Crystal	Space group	Case	Functional	Remark	Volume [Å³/atom]	experiment
GeSi₁₁	P4̄m2, no. 115	under biaxial strain of +3.6% in the (001) plane	Tersoff (force field)	-	20.9	-
Co₂Pd₃Si₁₀	I4/mmm, no. 139	-	PBEsol	-	14.3	-
ordered Hg₀.₂₅Zn₀.₇₅S₀.₅Te₀.₅	P3m1, no. 156	under biaxial strain of -3% in the (0001) plane	PBEsol	-	24.1	-
BaTiO3	Amm2	-	PW91	-	13.4	volume = 12.87 Å³/atom (diffraction)
TaNbCN	Imm2, no. 44	-	PBE	-	11.2	-
CdZn3Te4	Cm	-	RPBE	-	32.2	-
ordered Al₀.₇₅Ga₀.₂₅Sb₀.₅As₀.₅	Fmm2, no. 42	under biaxial strain of -0.8% in the (001) plane	MACE-MPA-0 (machine-learned potential)	-	26.3	-
rock salt iron mononitride	-	-	MACE-MPA-0 (machine-learned potential)	not the ground state	8.5	FeN (F-43m): volume = 9.99 Å³/atom (diffraction)
skutterudite NiSb₃	-	-	r2SCAN	-	24.2	-
Nb₂MoRu₉	P4/mmm, no. 123	-	PBE	-	14.6	-
Ni4In7Sb	R3m	-	PBE	-	20.4	-
MgLaLuS₄	I4mm, no. 107	-	PBEsol	-	21.5	-
VCuCl₂F	C2/m, no. 12	external pressure of 6 GPa	BLYP	-	17.2	-
CuAuNiGa	F-43m	-	SevenNet-l3i5 (machine-learned potential)	-	13.9	-
potassium telluride	Fm3̄m, no. 225	-	PBEsol	-	44.3	volume = 46.50 Å³/atom (diffraction)
ordered Ta₀.₅Nb₀.₅MnRu₂	R3̄m, no. 166	-	MACE-MPA-0 (machine-learned potential)	-	15.0	-
ferrous chloride	P4₂/mnm, no. 136	-	PBE	not the ground state	21.1	FeCl2 (R-3m): volume = 21.91 Å³/atom (diffraction)
Ta₃PbS₆	P6₃/mcm, no. 193	-	PBE	-	22.0	-
ordered Ge₀.₂Si₀.₈C	I4̄, no. 82	-	PBE+D3(BJ)	-	10.7	-
B4SbAs2P	P-42m	-	PET-OMat-S (machine-learned potential)	-	14.4	-
rock salt niobium nitride	-	-	PW91	-	10.8	volume = 10.47 Å³/atom (diffraction)
ordered Mg₀.₅Zn₀.₅O	R3̄m, no. 166	+3% strain applied along the [0001] axis	rigid-ion Morse (force field)	-	9.4	-
ordered W₀.₁₂₅Mo₀.₈₇₅	P2/m, no. 10	under biaxial strain of +1.6% in the (100) plane	PBE	-	16.1	-
B₂AlP₂Sb	P3m1, no. 156	-	MACE-MPA-0 (machine-learned potential)	-	17.1	-